Calculated properties

When unstrained Ba2LaNbO6 (C2/m) is measured, the volume is 16.10 Å³/atom (diffraction). PET-MAD-S 1.6+D3(BJ) (machine-learned potential) predicts that monoclinic Ba2LaNbO6 (C2/m, no. 12) (under uniaxial strain of +1% in the [010] direction) has a V/N of 16.1 Å³ per atom.
DFT (LDA) predicts that Lu2SiSe (P4/mmm) has a V/N of 21.1 Å³ per atom.
DFT-r2SCAN predicts that rhombohedral ordered MgS0.5Te0.5 (R-3m, no. 166) has a V/N of 21.8 Å³ per atom.
As measured, unstrained FePt3 (Pm-3m) has a volume of 14.42 Å³/atom (diffraction). DFT-PBEsol predicts that L12 FePt3 (Pm-3m, no. 221) (-1.6% isotropic strain within the (001) plane) (remark: not the ground state) has a V/N of 14.2 Å³ per atom.
HSEsol+SOC gives Mg2CdZn2O5 (R3m) a V/N of 12.4 Å³ per atom.
MACE-MPA-0 (machine-learned potential) predicts that orthorhombic ordered Mg0.5Cd0.5O (Pmmn, no. 59) has a V/N of 11.7 Å³ per atom.
DFT-HSE06 predicts that tetragonal NaAlTe2 (I-42d, no. 122) has a V/N of 34.0 Å³ per atom.
HISS gives tetragonal La2AgAl7 (P4mm, no. 99) a V/N of 21.0 Å³ per atom.